formula; space group; system; method; remark; result; experimental value
SnGe3; R3m; +0.5% biaxial strain in the (0001) plane; vdW-DF3-opt2; -; DOS within ~0.2 eV of E_F 0.080 states/eV per atom; -
InRbSe; Cmcm; -; PET-MAD-S 1.6 (machine-learned potential); -; average volume per atom 34 Å^3/atom; -
AlB2Mn2 MAB phase; -; uniaxial strain ∥ [100]: +2%, transverse dimensions constant; PBEsol; without LO-TO splitting; maximum zone-center phonon frequency (no LO-TO splitting) 889 cm⁻¹; -
Mg2Hg4Se5S; Cm; -; HSE06; -; average volume per atom 28 Å^3/atom; -
BeCs4Sb2; R-3m; same cell size and shape as Cs4BeAs2; r2SCAN; -; "lowest q = 0 optical phonon frequency ν_opt (minus sign if imaginary) 17.72 cm⁻¹; direction-averaged optical dielectric constant 4.904; orientationally averaged refractive index in the long-wavelength limit 2.214"; -
CdAlAsSe; R3m; -; r2SCAN; without LO-TO splitting; maximum zone-center phonon frequency (no LO-TO splitting) 345 cm⁻¹; -
CrMoW; Fmm2; -; revTPSS; -; DOS within ~0.4 eV of E_F 0.662 states/eV per atom; -
ordered Ge0.75Si0.25; P-4m2; +3% axial strain in the [001] direction; PBEsol; -; average volume per atom 22 Å^3/atom; -
Al5CoY; P4/mmm; same cell size and shape as ScCoAl5; AM05; -; DOS within ~0.2 eV of E_F 0.266 states/eV per atom; -
InMgNSc2; P4/mmm; -; MACE-MPA-0 (machine-learned potential); -; "single-crystal elastic constant C44 78.26 GPa; Hill-averaged Poisson ratio 0.219; v_L (polycrystal) 6.084 km/s; isotropic aggregate V_S 3.648 km/s; Debye temperature (elastic) 463.6 K"; -
Au2Al2STeSe2; C2; -; HSE06; -; conduction-band effective mass 0.23 m_e; -
AlNiSb; F-43m; -; LDA; -; "DOS within ~0.2 eV of E_F 0.275 states/eV per atom; Fermi velocity averaged over the Fermi surface 6.978 10⁵ m/s"; -
CdPb4Se5; R-3m; -; TASK; -; calculated minimum direct energy gap 1.384 eV; -
V2CSb; P63/mmc; -; PBEsol; -; lowest q = 0 optical phonon frequency ν_opt (minus sign if imaginary) 73.75 cm⁻¹; -
CHf3N2V; I4mm; -; PBEsol; -; resistivity ρ at 300 K 67 μΩ-cm; -
Be2ZnSSe2; Cmc21; -; r2SCAN; -; average volume per atom 18 Å^3/atom; -
ordered In0.5Ga0.5As; R3m; -; HSE06; -; calculated band-gap energy 0.5 eV; In0.5Ga0.5As (alloy, F-43m): band gap 0.81 eV
CuHg2InSe4; I-4; -; HISS; -; calculated minimum direct energy gap 0.733 eV; -
Al3MoRu4; P4/mmm; -; HSE06; -; lowest q = 0 optical phonon frequency ν_opt (minus sign if imaginary) 165.5 cm⁻¹; -
Ca2IN; P63/mmc; -; CHGNet 0.3.0 (machine-learned potential); -; average volume per atom 23 Å^3/atom; -
CsLiS; P-6m2; -; PBEsol; -; "G_H 16.03 GPa; Hill-averaged Young's modulus 39.95 GPa; single-crystal elastic constant C11 50.69 GPa; single-crystal elastic constant C12 17.84 GPa; single-crystal elastic constant C13 11.51 GPa"; -
NiO6Sn2Zn; R3; -; LDA; doubtful: it includes the strain energy of another functional's geometry; formation energy -1.5 eV/atom; -
PdSb3Ta2; P-4m2; -; PBEsol; -; lowest q = 0 optical phonon frequency ν_opt (minus sign if imaginary) 76.68 cm⁻¹; -
W3S8O; Cmmm; at 2 GPa; PBEsol; -; average volume per atom 25 Å^3/atom; -
Zr3Co2In3; P-62m; -; MACE-MPA-0 (machine-learned potential); -; formation energy -0.3 eV/atom; -
PdSi; P4/nmm; -; LDA; -; average volume per atom 14 Å^3/atom; PdSi (Pnma): volume 14.51 Å³/atom (diffraction)
LaYO3; P-6m2; -; HSE06; -; calculated band-gap energy 3.1 eV; -
MgPb2SnSe4; C2/m; at 1 GPa; PBEsol; without LO-TO splitting; maximum zone-center phonon frequency (no LO-TO splitting) 205 cm⁻¹; -
Lu4N3; I4/mmm; -; r2SCAN; -; "calculated density 11.52 g/cm³; mean distance to the closest neighbouring atom 2.332 angstrom; unit cell dimension a 4.745 angstrom; c-axis lattice parameter 9.498 angstrom; mean first-shell distance at the Lu site 2.363 angstrom"; -
AsNbO4; Cmc21; -; r2SCAN; -; formation energy -2.1 eV/atom; -
AgAu2CoIn2; C2; -; PBEsol+DMFT; not the ground state; "largest long-lived d-shell local moment in the paramagnetic state 1.115 μB; max. d-shell μ_inst 1.668 μB; quasiparticle mass enhancement factor m*/m_b 2.598"; -
CsF6KPb; P3m1; -1% biaxial strain parallel to (0001); r2SCAN; -; static dielectric constant 14; -